tetragonal Hf₂Ge [I4/mcm, tetragonal], +1.5% strain applied along the [100] axis; r2SCAN; lattice constant c 5.262 Å; density 12.29 g/cm³; mean distance to the nearest neighbour 2.763 Å; shortest distance from Hf to its first shell of neighbours 2.829 Å; longest distance from Hf to its first shell of neighbours 3.582 Å; mean transverse strain -0.326 %; vs experimental value: unstrained Hf2Ge (I4/mcm): a = 6.596, c = 5.291 Å (polycrystal, X-ray powder diffraction)
GaAl2P3 [Imm2], -1% uniaxial strain along [100]; PBEsol; volume 20 Å³/atom
Sb2Ga2S5Se [C2]; HSE06; lowest optical phonon at the zone centre (negative if imaginary) 32.66 cm⁻¹
rocksalt CdO; LDA; volume 13 Å³/atom; vs experimental value: volume 12.94 Å³/atom (diffraction)
orthorhombic CsNa₂P [Pmmn, orthorhombic]; PET-OMAD-S (machine-learned potential); energy of formation -0.3 eV/atom
orthorhombic ordered Cs₀.₅Rb₀.₅AuSe [Amm2, orthorhombic]; HSE06; calculated band gap 2.6 eV
orthorhombic ZrSnO₄ [Cmmm, orthorhombic], superlattice with 1/1 periodicity; PET-MAD-S 1.6 (machine-learned potential); mean lattice thermal conductivity at 300 K 29.64 W/(m K); mean lattice thermal conductivity at 300 K with a single isotope of each element 30.54 W/(m K)
rhombohedral LaFBrI [R3m, rhombohedral]; r2SCAN+D3(BJ) (remark: doubtful); mean electron mass 3.56 m_e
IrAl7 [Cmmm]; HISS; volume 15 Å³/atom
hexagonal GeO₂, ε = +1.6% along [1-100], all other strain components zero; HSE12s; calculated band gap 5.9 eV; vs experimental value: unstrained GeO2 (hexagonal, quartz type, P3121): band gap 6.6 eV
trigonal Mg₃Cd₂HgS₆ [P3m1, trigonal]; MVS; mean electron mass 0.28 m_e
tetragonal Ga₄Al₂Sb₃As₃ [P-4m2, tetragonal]; PBEsol; bulk modulus 59 GPa
monoclinic ordered TiTa₀.₅Nb₀.₅Cu₄ [C2/m, monoclinic], under biaxial strain of -1% in the (010) plane; PBEsol (remark: without LO-TO splitting); top optical phonon 310 cm-1
orthorhombic V₄WRu [Cmmm, orthorhombic], under biaxial strain of -3% in the (001) plane; r2SCAN+D3(BJ); volume 13 Å³/atom
trigonal SnZrSe₃Te [P3m1, trigonal]; rVV10; elastic constant C33 38.29 GPa; elastic constant C44 8.79 GPa; Poisson's ratio (Hill average) 0.280
cubic MgHfNiZn [F-43m, cubic]; PET-OMat-S (machine-learned potential); lowest optical phonon at the zone centre (negative if imaginary) 115.7 cm⁻¹